Q: What does DFT (PBEsol) give for lanthanum monotelluride [Fm-3m] (using the InTe cell parameters)?
A: The density of states within about 0.2 eV of the Fermi level is 0.600 states/eV per atom, the mean Fermi velocity is 7.200 10⁵ m/s, the Drude plasma energy (mean over directions) is 5.458 eV and the resistivity times mean free path, ρλ (mean over directions) is 12.67 10⁻¹⁶ Ω m².

Q: What does r2SCAN meta-GGA give for CsCl-type rhodium aluminide (-1.5% uniaxial strain parallel to [111])?
A: The density of states within about 0.2 eV of the Fermi level is 0.233 states/eV per atom, the mean Fermi velocity is 5.712 10⁵ m/s, the Drude plasma energy (mean over directions) is 4.976 eV, the Drude plasma energy (in the basal plane) is 4.977 eV, the Drude plasma energy (along c) is 4.976 eV and the resistivity times mean free path, ρλ (mean over directions) is 17.39 10⁻¹⁶ Ω m².

Q: What does r2SCAN meta-GGA give for TiCd [P4/nmm] (+3% biaxial strain parallel to (001), zero out-of-plane strain)?
A: The density of states within about 0.2 eV of the Fermi level is 0.639 states/eV per atom, the mean Fermi velocity is 3.301 10⁵ m/s, the Drude plasma energy (mean over directions) is 3.917 eV, the Drude plasma energy (in the basal plane) is 4.037 eV, the Drude plasma energy (along c) is 3.665 eV and the resistivity times mean free path, ρλ (mean over directions) is 16.10 10⁻¹⁶ Ω m².

Q: What does DFT (PBEsol) give for Ta<sub>3</sub>W<sub>3</sub>Al<sub>2</sub> [R32]?
A: The density of states within about 0.2 eV of the Fermi level is 0.839 states/eV per atom, the shear modulus (Hill average) is 101.7 GPa, the Young's modulus (Hill average) is 265.1 GPa, the elastic constant C11 is 354.8 GPa, the elastic constant C12 is 145.8 GPa and the elastic constant C13 is 170.2 GPa.

Task: estimate the DFT (PBE) result for α-zirconium [P6<sub>3</sub>/mmc].
Answer: density of states within about 0.2 eV of the Fermi level 1.045 states/eV per atom and mean Fermi velocity 3.287 10⁵ m/s

Q: What does r2SCAN meta-GGA give for gamma-vanadium dihydride [Fm-3m] (-1% (001) biaxial strain)?
A: The density of states within about 0.2 eV of the Fermi level is 0.453 states/eV per atom, the mean Fermi velocity is 3.574 10⁵ m/s, the Drude plasma energy (mean over directions) is 5.193 eV, the Drude plasma energy (in the basal plane) is 5.119 eV, the Drude plasma energy (along c) is 5.339 eV and the resistivity times mean free path, ρλ (mean over directions) is 7.044 10⁻¹⁶ Ω m².

Q: What does DFT (PBEsol) give for rock-salt ZrC [Fm-3m] (+2.25% biaxial strain in the (001) plane, other dimensions held)?
A: The density of states within about 0.2 eV of the Fermi level is 0.156 states/eV per atom, the mean Fermi velocity is 5.462 10⁵ m/s, the Drude plasma energy (mean over directions) is 3.169 eV, the Drude plasma energy (in the basal plane) is 3.194 eV, the Drude plasma energy (along c) is 3.119 eV and the resistivity times mean free path, ρλ (mean over directions) is 30.91 10⁻¹⁶ Ω m².

Task: estimate the r2SCAN meta-GGA result for rock salt scandium monosulphide (P = 4 GPa).
Answer: density of states within about 0.2 eV of the Fermi level 0.489 states/eV per atom, mean Fermi velocity 7.806 10⁵ m/s, Drude plasma energy (mean over directions) 6.887 eV and resistivity times mean free path, ρλ (mean over directions) 8.517 10⁻¹⁶ Ω m²

Task: estimate the PBEsol+D3(BJ) result for Li<sub>3</sub>Al<sub>2</sub> [R-3m] (using the Li<sub>3</sub>In<sub>2</sub> cell parameters).
Answer: density of states within about 0.2 eV of the Fermi level 0.215 states/eV per atom

Q: What does r2SCAN meta-GGA give for SrCu<sub>2</sub>As<sub>2</sub> [I4/mmm]?
A: The density of states within about 0.2 eV of the Fermi level is 0.343 states/eV per atom.

Task: estimate the DFT (PBEsol) result for LiAg<sub>7</sub> [Fm-3m].
Answer: density of states within about 0.2 eV of the Fermi level 0.294 states/eV per atom, shear modulus (Hill average) 36.54 GPa, Young's modulus (Hill average) 97.96 GPa, elastic constant C11 128.9 GPa, elastic constant C12 89.04 GPa and elastic constant C44 54.83 GPa

Task: estimate the DFT (PBEsol) result for WRe [Pm-3m].
Answer: density of states within about 0.2 eV of the Fermi level 0.864 states/eV per atom, Drude plasma energy (mean over directions) 8.698 eV and resistivity times mean free path, ρλ (mean over directions) 4.853 10⁻¹⁶ Ω m²

Task: estimate the WC result for LiIn<sub>2</sub>Ge [Fm-3m].
Answer: density of states within about 0.2 eV of the Fermi level 0.534 states/eV per atom and mean Fermi velocity 6.353 10⁵ m/s

Q: What does r2SCAN+D3(BJ)-ATM give for LaAuSn [P6<sub>3</sub>mc] (remark: doubtful)?
A: The density of states within about 0.2 eV of the Fermi level is 0.120 states/eV per atom.

Task: estimate the r2SCAN meta-GGA result for HfTiCN [P3m1].
Answer: density of states within about 0.2 eV of the Fermi level 0.478 states/eV per atom, mean Fermi velocity 3.560 10⁵ m/s, Drude plasma energy (mean over directions) 3.978 eV, Drude plasma energy (in the basal plane) 3.422 eV, Drude plasma energy (along c) 4.903 eV and resistivity times mean free path, ρλ (mean over directions) 13.31 10⁻¹⁶ Ω m²

Q: What does r2SCAN meta-GGA give for face-centered cubic gold?
A: The density of states within about 0.2 eV of the Fermi level is 0.271 states/eV per atom, the mean Fermi velocity is 14.21 10⁵ m/s, the Drude plasma energy (mean over directions) is 9.142 eV and the resistivity times mean free path, ρλ (mean over directions) is 8.511 10⁻¹⁶ Ω m².
When it is measured, the plasma energy is 8.6 eV (Drude model).

Task: estimate the DFT (PBE) result for shandite-type Ni<sub>3</sub>In<sub>2</sub>S<sub>2</sub>.
Answer: density of states within about 0.2 eV of the Fermi level 0.491 states/eV per atom

Task: estimate the r2SCAN meta-GGA result for zirconium disilicide [Fddd] (using the TiSi<sub>2</sub> cell parameters).
Answer: density of states within about 0.2 eV of the Fermi level 0.280 states/eV per atom, Drude plasma energy (mean over directions) 5.935 eV and resistivity times mean free path, ρλ (mean over directions) 12.01 10⁻¹⁶ Ω m²

Q: What does DFT (PBE) give for body-centered cubic strontium?
A: The density of states within about 0.2 eV of the Fermi level is 1.145 states/eV per atom and the mean Fermi velocity is 2.880 10⁵ m/s.

Q: What does LDA (VWN) give for MAX-phase Ti<sub>2</sub>CGe (-1.5% uniaxial strain parallel to [0001])?
A: The density of states within about 0.2 eV of the Fermi level is 0.396 states/eV per atom.

Task: estimate the DFT (PBE) result for In [I4/mmm] (+1.5% biaxial strain in the (110) plane).
Answer: density of states within about 0.2 eV of the Fermi level 0.424 states/eV per atom, mean Fermi velocity 15.51 10⁵ m/s, Drude plasma energy (mean over directions) 10.57 eV, resistivity times mean free path, ρλ (mean over directions) 7.212 10⁻¹⁶ Ω m² and mean in-plane stress, positive in tension 0.162 GPa
In the lab, unstrained In (I4/mmm) shows a plasma energy of 10.9 eV (unrestricted Drude plus two-Lorentz fit).

Task: estimate the PW91 result for AgZn<sub>2</sub> [I4/mcm].
Answer: density of states within about 0.2 eV of the Fermi level 0.290 states/eV per atom

Q: What does revPBE give for CaF2-type platinum dialuminide (+3% (110) biaxial strain)?
A: The density of states within about 0.2 eV of the Fermi level is 0.407 states/eV per atom, the mean Fermi velocity is 9.617 10⁵ m/s, the Drude plasma energy (mean over directions) is 7.710 eV, the resistivity times mean free path, ρλ (mean over directions) is 8.585 10⁻¹⁶ Ω m² and the mean in-plane stress, positive in tension is 3.761 GPa.

Task: estimate the DFT (PBEsol) result for RuTl<sub>2</sub> [Fddd] (remark: doubtful).
Answer: density of states within about 0.2 eV of the Fermi level 0.184 states/eV per atom

Task: estimate the revPBE result for α′-Ag<sub>3</sub>In.
Answer: density of states within about 0.2 eV of the Fermi level 0.316 states/eV per atom and mean Fermi velocity 11.95 10⁵ m/s

Task: estimate the DFT-LDA result for WC-type HfS [P-6m2].
Answer: density of states within about 0.2 eV of the Fermi level 0.069 states/eV per atom

Task: estimate the r2SCAN meta-GGA result for AgAl<sub>3</sub> [P-6m2].
Answer: density of states within about 0.2 eV of the Fermi level 0.312 states/eV per atom and mean Fermi velocity 10.80 10⁵ m/s

Task: estimate the revPBE result for hexagonal close-packed lutecium.
Answer: density of states within about 0.2 eV of the Fermi level 1.804 states/eV per atom

Task: estimate the r2SCAN meta-GGA result for rhodium monotelluride [P6<sub>3</sub>/mmc].
Answer: density of states within about 0.2 eV of the Fermi level 0.588 states/eV per atom and mean Fermi velocity 5.586 10⁵ m/s

Q: What does DFT (PBEsol) give for AuPd<sub>2</sub>AgSn<sub>2</sub> [P-3m1] (using the AuPd<sub>2</sub>InSn<sub>2</sub> cell parameters)?
A: The density of states within about 0.2 eV of the Fermi level is 0.379 states/eV per atom, the Drude plasma energy (mean over directions) is 6.458 eV, the Drude plasma energy (in the basal plane) is 6.764 eV, the Drude plasma energy (along c) is 5.796 eV, the resistivity times mean free path, ρλ (mean over directions) is 11.45 10⁻¹⁶ Ω m² and the resistivity times mean free path, ρλ (in the basal plane) is 10.61 10⁻¹⁶ Ω m².

Q: What does r2SCAN meta-GGA give for PtCu<sub>2</sub>Al [P-3m1]?
A: The density of states within about 0.2 eV of the Fermi level is 0.396 states/eV per atom, the mean Fermi velocity is 6.379 10⁵ m/s, the shear modulus (Hill average) is 68.26 GPa, the Young's modulus (Hill average) is 180.6 GPa, the elastic constant C11 is 265.8 GPa and the elastic constant C12 is 131.1 GPa.

Q: What does r2SCAN meta-GGA give for α-Sn [Fd-3m] (+1% biaxial strain in the (001) plane)?
A: The density of states within about 0.2 eV of the Fermi level is 0.035 states/eV per atom, the energy relative to the unstrained cell is 1.474 meV/atom and the mean in-plane stress, positive in tension is 0.652 GPa.